DFT results

formula  space group  system  method  remark  result  measured
β-NaFeO2-type ZnGeN<sub>2</sub>  -  single point on the r2SCAN geometry  HSE06 with spin-orbit coupling  -  calculated smallest direct gap 3.25 eV  band gap 3.2 eV
Zn<sub>2</sub>MoO<sub>4</sub>(TeO<sub>3</sub>)  No. 4  -  r2SCAN+rVV10  -  lattice parameter a 5.152 Å; lattice parameter b 8.244 Å; lattice parameter c 7.200 Å; β angle 98.71 °  -
orthorhombic CsPbBr<sub>3</sub>  No. 62  -  LAK  it relaxed far from the starting structure  C<sub>33</sub> 18.6 GPa; C<sub>44</sub> 5.8 GPa; C<sub>66</sub> 7.4 GPa  -
cubic AlN  No. 216  -  DFT (LDA)  without LO-TO splitting  highest Γ-point phonon frequency 664 cm⁻¹  AlN (F-43m): highest zone-centre phonon 646 cm⁻¹ (film, infrared spectroscopic ellipsometry)
tetragonal zircon BiVO4  I41/amd  -  DFT-PBE  -  calculated smallest direct gap 2.69 eV  -
cubic EuF<sub>2</sub>  -  -  AM05  -  lattice parameter a 5.794 Å  a = 5.8 Å (fluorite, 298 K)
ceria (CeO<sub>2</sub>)  No. 225  -  DFT-r2SCAN  -  high-frequency dielectric constant ε<sub>∞</sub> 7.02  electronic permittivity 5.31 (single crystal, transmissivity and reflectivity)
β-LiGaO<sub>2</sub>  -  -  r2SCAN0  -  average volume per atom 11 Å3/atom  volume 10.75 Å³/atom (diffraction)
vuorelainenite (MnV<sub>2</sub>O<sub>4</sub>)  -  -  DFT-r2SCAN  -  average volume per atom 11 Å3/atom  volume 11.04 Å³/atom (diffraction)
B2 CsI  -  -  DFT-PBEsol  of the electrons alone, at long wavelengths  real part of the refractive index 1.87; linear birefringence 0.000  refractive index 1.8 (at 589 nm)
cubic perovskite CsPbCl<sub>3</sub>  -  -  vdW-DF-cx  -  shear modulus of a randomly oriented polycrystal 10.5 GPa; tensile modulus (isotropic) 27.5 GPa; effective isotropic Poisson ratio 0.309; C<sub>11</sub> 57.8 GPa; C<sub>12</sub> 7.2 GPa; C<sub>13</sub> 7.2 GPa  shear modulus 5.67 GPa (cubic perovskite, single crystal, 323 K, isotropic Hill average from single-crystal elastic constants, ultrasonic pulse), Poisson's ratio 0.373 (cubic perovskite, single crystal, 323 K, isotropic Hill average from single-crystal elastic constants, ultrasonic pulse)
sphalerite ZnTe  -  -  r2SCAN-L  -  lattice parameter a 6.128 Å  a = 6.102 Å (zincblende)